First-principles data

MoReS4, ultrathin sheet, uniaxial strain of +1% parallel to the shortest primitive vector; MACE-MPA-0 (machine-learned potential) (remark: without LO-TO splitting); highest zone-center phonon frequency: 438 cm⁻¹
PbSi5N8 (space group R-3m); r²SCAN (remark: without LO-TO splitting); highest zone-center phonon frequency: 902 cm⁻¹
zirconium diselenide, ultrathin sheet, uniaxial strain of +1.2% parallel to the shortest primitive vector; GGA-PBE (remark: without LO-TO splitting); highest zone-center phonon frequency: 247 cm⁻¹
STO (space group P63/mmc, No. 194); rigid-ion Morse (force field) (remark: without LO-TO splitting); highest zone-center phonon frequency: 871 cm⁻¹ [measured: SrTiO3 (cubic perovskite, Pm-3m): highest zone-centre phonon 546.1 cm⁻¹ (single crystal, 300 K, FTIR reflectivity)]